{"formula": "wurtzite ZnO", "xc": "GGA-PBEsol", "highest zone-centre mode frequency (LO/TO splitting included) [1/cm]": 537, "experimental value": "zone-centre LO phonon = 72 meV (wurtzite)"}
{"formula": "chalcocyanite (CuSO4)", "xc": "HSEsol", "ε(0)": 7.3, "experimental value": "static permittivity = 10.3 (293 K, anhydrous)"}
{"formula": "spinel HgCr2S4", "xc": "DFT-LDA", "highest zone-centre mode frequency (LO/TO splitting included) [1/cm]": 391}
{"formula": "β-Ti3Au", "sg": "Pm-3n", "xc": "MS2", "cell volume per atom [Å³ per atom]": 16.3, "experimental value": "volume = 16.54 Å³/atom (diffraction)"}